[GGA-PBEsol] tetragonal Pb2CO3Br2 (P4/mbm), Se replacing Br (Se_{Br}) (13-fold site), substituted fraction x = 1/8: largest spin moment on one atom = 0.364 μB
[PET-OMat-S (machine-learned potential)] orthorhombic PdPt5ZnAl (I2_12_12_1): bulk modulus = 193 GPa
[DFT-LDA] C40 VSi2 (P6422), (0001) surface, 12.6 Å film (remark: doubtful: it includes the strain energy of another functional's geometry): surface energy = 2.5 J/m2
[vdW-DF2] rhombohedral Ga4AlAs5 (R3m), neutral vacancy on the Ga sublattice (V_{Ga}) (site 3 of 4), 30-site supercell (remark: doubtful): net spin moment of the cell = 0.241 μB, largest spin moment on one atom = 0.076 μB
[r²SCAN] tetragonal InSn (P4/mmm), (110) facet, 9.4 Å thick: density of states within about 0.2 eV of the Fermi level = 0.513 states/eV per atom
[GGA-PBE] hexagonal CuSe (P6_3/mmc), (10-10) facet, 10.1 Å thick: work function = 5.4 eV
[GGA-PBE] B2 ScCu (Pm-3m): lattice constant a = 3.259 Å; vs lab value: a = 3.256 Å (diffraction)
[GGA-PBEsol] monoclinic Mg3Zn2O5 (C2/m), Li replacing Zn (Li_{Zn}), substituted fraction x = 1/6: lattice constant a = 9.909 Å, lattice constant b = 2.975 Å, lattice constant c = 7.305 Å, mean distance from the doped site to its 6 nearest neighbours = 2.157 Å, change in volume per atom = -1.147 %
[RPBE] rhombohedral BeGeAs2 (R3m) (remark: doubtful): elastic constant C44 = 42.00 GPa
[r2SCAN+D3(BJ)] orthorhombic CaAg (Cmcm), neutral vacancy on the Ca sublattice (V_{Ca}), 24-site supercell: density of states within about 0.4 eV of the Fermi level = 0.497 states/eV per atom
[MACE-MPA-0 (machine-learned potential)] trigonal InGa2Bi3 (P3m1): shear modulus (Hill average) = 13.10 GPa, Young's modulus (Hill average) = 35.11 GPa, elastic constant C11 = 56.78 GPa, elastic constant C12 = 26.94 GPa, elastic constant C13 = 24.17 GPa, elastic constant C33 = 65.02 GPa
[PBE+D3(BJ)] beta-GaSe (P63/mmc), neutral Se vacancy, 32-atom cell, Se-rich: formation energy = 2.9 eV
[optB88-vdW] monoclinic Hf2Sn2Se3S5 (Cm): computed band gap = 0.0 eV
[GGA-PBE] alpha-Al2O3 (R-3c), (0001) surface, 8.7 Å film: ionization energy = 6.6 eV
[DFT-LDA] monoclinic SrCaPd2In (Cc): formation energy = -0.7 eV/atom
[PBE0@PBE] Tl2CdSnTe4 (I-42m), (100) surface, 4.3 Å film: ionization energy = 5.9 eV
[GGA-PBE] rhombohedral ScAlO3 (R3c) (remark: doubtful): mean electron effective mass = 2.80 m_e
[vdW-DF] trigonal SrGaAl2As (P3m1), Ge replacing Ga (Ge_{Ga}), substituted fraction x = 1/6 (remark: doubtful: it includes the strain energy of another functional's geometry): substitution energy = -0.3 eV
[GGA-PBE] rutile VO2, (100) facet, 9.2 Å thick: surface energy = 0.5 J/m2
[DFT-LDA] monoclinic BiInSb2Te6 (Cm), sheet, 2L (remark: doubtful): computed smallest direct gap = 0.441 eV
[r²SCAN] tetragonal Ba2CaWO6 (I4/m), neutral Ba on the Ca site (Ba_{Ca}), 40-atom cell, chemical potentials of the pure elements: formation energy = 2.8 eV
[GFN1-xTB (tight binding)] monoclinic Al4P2AsSb (Pm): volume = 22 Å³/atom
[vdW-DF-C09] orthorhombic Ge2N2O (Cmc2_1), neutral O self-interstitial (O_{i}), 30-atom cell, chemical potentials of the pure elements (remark: doubtful: it includes the strain energy of another functional's geometry): formation energy = 0.4 eV
[GGA-PBEsol] ScAl2GaO6 (Cm): formation energy = -2.8 eV/atom
[GGA-PBEsol] hexagonal MgBi (P-6m2), (11-20) facet, 5.5 Å thick: computed band gap = 0.0 eV
[BLYP] CsO2 (I4/mmm), F substituting for O, under -2% of biaxial strain in the (001) plane, 1 in 16: density of states within about 0.4 eV of the Fermi level = 1.295 states/eV per atom
[GGA-PBEsol] tetragonal TaNb2C3 (I4/mmm), (001) facet, 6.7 Å thick: density of states within about 0.2 eV of the Fermi level = 0.376 states/eV per atom
[GGA-PBE] Ti3AlC2 MAX phase, Nb replacing Ti (Nb_{Ti}) (3-fold site), Nb doping level: 5.56%: lattice constant a = 3.085 Å, lattice constant c = 18.64 Å, mean distance from the doped site to its 3 nearest neighbours = 2.118 Å, change in volume per atom = 0.306 %
[LDA (VWN)] NaCl-type InP, (001) facet, 10.9 Å thick: density of states within about 0.2 eV of the Fermi level = 0.472 states/eV per atom
[HSE06@PBE] monoclinic In2GaAlN4 (Pm): computed widest gap near the Fermi level = 1.831 eV, computed gap between filled and empty levels = 1.831 eV
[PBEsol+D3(BJ)] phenacite-type Ge3N4, neutral interstitial Cu (Cu_{i}), 28-site supercell: computed widest gap near the Fermi level = 1.270 eV, computed gap between filled and empty levels = 0.000 eV
[r²SCAN] orthorhombic Lu2SO2 (Ima2): mean electron effective mass = 0.51 m_e